Computed values

- ilmenite-type ZnSnO₃, -1% uniaxial strain parallel to [0001]: HSE06 hybrid DFT theoretical min. direct gap 3.468 eV, harmonic mean of the directional hole effective masses 2.850 m_e, energy relative to the unstrained structure 0.769 meV atom⁻¹, uniaxial stress (tension positive) -1.872 GPa; vs lab value: unstrained ZnSnO3 (R-3): optical gap 3.7 eV (at an unstated temperature, by optical absorption)